DFT results

1. O$_4$OsRb$_2$ in No. 121: MS1 calculated VBM–CBM gap 1.4 eV
2. ordered In$_{0.25}$Al$_{0.75}$As in No. 25: HSE06 hybrid DFT calculated VBM–CBM gap 2.0 eV
3. As$_5$B$_4$Ga in No. 44: HISS calculated VBM–CBM gap 1.4 eV
4. AgInTe2 in Pna21, (010) surface, 4.5 Å film: r2SCAN meta-GGA calculated VBM–CBM gap 2.1 eV [experiment: bulk AgInTe2 (I-42d): band gap 0.95 eV (photoconductivity)]